Simulation summary

orthorhombic Sr2SnZrO6 in Pmm2; rigid-ion Morse (force field) (remark: doubtful); volume: 14.0 Å³ per atom
monoclinic Ge11C in Cm; SevenNet-0 (machine-learned potential); bulk modulus: 52 GPa
tetragonal MoReS6 in P4/m; GGA-PBEsol; energy of formation: -0.25 eV per atom
zincblende indium phosphide, +2% axial strain along [111] at fixed cross-section; GFN1-xTB (tight binding) (remark: without LO-TO splitting); top optical phonon: 323 cm⁻¹ [observed: unstrained InP (zinc blende, F-43m): highest zone-centre phonon = 302 cm⁻¹ (confocal micro-Raman)]
Al5P2As3 in R3m; GFN1-xTB (tight binding); shear modulus (Hill average): 31.98 GPa; Young's modulus (Hill average): 82.99 GPa; elastic constant C11: 119.1 GPa; elastic constant C12: 47.52 GPa; elastic constant C13: 38.58 GPa; elastic constant C33: 126.7 GPa
rhombohedral ordered LiTa0.5Nb0.5O3 in R3; HSE06@PBE; computed band gap: 6.05 eV
W2Ti2S3Se5 in Pm; GGA-PBE (remark: doubtful: it includes the strain energy of another functional's geometry); energy of formation: -0.81 eV per atom
2H-gold; CHGNet 0.3.0 (machine-learned potential); shear modulus (Hill average): 6.97 GPa; Young's modulus (Hill average): 20.49 GPa; elastic constant C11: 122.6 GPa; elastic constant C12: 107.3 GPa; elastic constant C13: 102.0 GPa; elastic constant C33: 122.3 GPa [observed: Au (Fm-3m): shear modulus = 27.9 GPa (polycrystal, cast block, average over directions, torsion); Au (fcc, Fm-3m): Young's modulus = 80 GPa (293 K)]